DFT results

compound; symmetry; system; measured; theory; remark; result
copper aluminum disulfide; P3m1, trigonal; -; -; AFQMC; -; cohesive energy per atom 4.218 eV per atom
Li2LuBiTe4; P2/m, monoclinic; -; -; DFT-r2SCAN; -; ΔHf -1.02 eV per atom
ScBi3Se4Te2; Cm, monoclinic; -; -; mTASK; -; conduction-band effective mass 0.34 m0
B19 TiAu; -; -3% (100) biaxial strain; unstrained TiAu (orthorhombic Pmma): ordered moment 0.15 μB (for Ti, neutron diffraction); DFT-PBEsol; -; "N(E) within ~0.2 eV of EF 1.032 states/eV per atom; ⟨vF⟩ 3.140 10⁵ m/s; spin polarization ratio near the Fermi energy 12.65 %; largest local magnetic moment (spin contribution) 0.243 μB; ΔE vs. the undeformed cell 28.15 meV atom⁻¹; average in-plane normal stress (+ tensile, − compressive) -9.737 GPa"
ZrPt3Si2; P6/mmm; -; -; PET-OMat-S (machine-learned potential); -; volume per atom 16.4 Å^3/atom
TiWC; Cm; -; -; DFT-PBEsol; -; ΔHf -0.53 eV per atom
FeCo2Ga; Fm-3m, cubic; -1.5% [111] uniaxial strain; unstrained FeCo2Ga (Fm-3m): band gap 0 eV (metallic, no gap); rSCAN; -; computed electronic band gap 0.00 eV
Ba2TlTaO6; Fm-3m, cubic; +0.8% [001] uniaxial strain; -; r2SCANh; -; "computed min. direct gap 3.987 eV; ΔE vs. the undeformed cell 0.463 meV atom⁻¹; uniaxial stress (+ tensile, − compressive) 1.381 GPa"
Al2SeSTe; Cc, monoclinic; -; -; DFT-PBEsol; -; ΔHf -0.78 eV per atom
Pt4Pd3In; I4/mmm; -; -; DFT-HSE06; -; N(E) within ~0.2 eV of EF 0.904 states/eV per atom
SnPbGeCSi8; P1, triclinic; -; -; DFT (LDA); doubtful: it includes the strain energy of another functional's geometry; ΔHf 0.24 eV per atom
Sc3SiO; P4/mbm; -; -; MS-B86bl; -; ΔHf -1.48 eV per atom
Na3AlP2; Ibam, orthorhombic; -; volume 22.63 Å³/atom (diffraction); vdW-DF-C09; -; volume per atom 22.1 Å^3/atom
ZrNiB4; Cmmm, orthorhombic; -; -; DFT-PBEsol; -; ΔHf -0.63 eV per atom
HfGeSe; P4/nmm, tetragonal; -; -; DFT-PBEsol; -; "VRH shear modulus G 79.48 GPa; E_Hill 196.2 GPa; elastic tensor component C11 210.4 GPa; elastic tensor component C12 83.27 GPa; elastic tensor component C13 79.19 GPa; elastic tensor component C33 204.3 GPa"
BeZnS2; P-4m2; +3% biaxial strain in the (001) plane; -; rSCAN; -; volume per atom 17.3 Å^3/atom